Calculated properties

compound	space group	case	functional	remark	result	experiment
Bi7AsS12	Pm	-	rVV10	-	ΔHf -0.5 eV atom⁻¹	-
chalcopyrite CuGaTe2	-	uniaxial strain ∥ [100]: +3%, transverse dimensions constant	DFT (PBEsol)	-	E_strain 5.793 meV per atom; σ (uniaxial, tension positive) 2.275 GPa	-
NiSb2	Fm-3m	-	r2SCAN meta-GGA	-	volumetric mass density 7.783 g cm⁻³; average nearest-neighbour interatomic distance 2.756 Å; cell parameter a 6.365 Å; mean Ni-site bond distance (CN = 8) 2.756 Å	NiSb2 (nisbite, Pnnm): density = 8 g/cm³ (calculated from X-ray cell)
Hf2RuN3	I4/mmm	-	HSE06 hybrid DFT	-	calculated bandgap 0.0 eV	-
Ga5N2As3	R3m	-	r2SCAN meta-GGA	without LO-TO splitting	ω_max(Γ) 599 cm-1	-
MgHg2S3	Cc	-	MACE-MPA-0 (machine-learned potential)	-	lowest zone-centre optic mode frequency (negative when imaginary) 26.55 cm-1	-
RbAgNa2SeS	Imm2	-	vdW-DF2	-	average volume per atom 28 Å^3/atom	-
AlB2P3	P3m1	-	r2SCAN meta-GGA	-	volumetric mass density 2.711 g cm⁻³; average nearest-neighbour interatomic distance 2.029 Å; cell parameter a 3.409 Å; c 8.613 Å; average distance from the P site to its first coordination shell 2.093 Å	-
SrLaPt2P2	P-3m1	-	HSE06 hybrid DFT	-	calculated bandgap 0.0 eV	-
D019 Mn3Sn	-	-	r2SCAN meta-GGA	-	density of electronic states g(E) within roughly 0.2 eV on either side of the Fermi level 0.790 states/eV per atom; spin polarization near the Fermi level -52.90 %; maximum local spin moment 3.831 Bohr magnetons	ordered moment = 3 μB (hexagonal, AB-stacked breathing kagome, for Mn, neutron diffraction)
ordered Na0.25K0.75Br	Cmmm	-	r2SCAN meta-GGA	-	average high-frequency dielectric constant 2.509; long-wavelength refractive index n∞ averaged over polarisation directions 1.584	-
InCuSb2	P2/m	in the InAuSb2 lattice	HSE06 hybrid DFT	-	density of electronic states g(E) within roughly 0.2 eV on either side of the Fermi level 0.386 states/eV per atom	-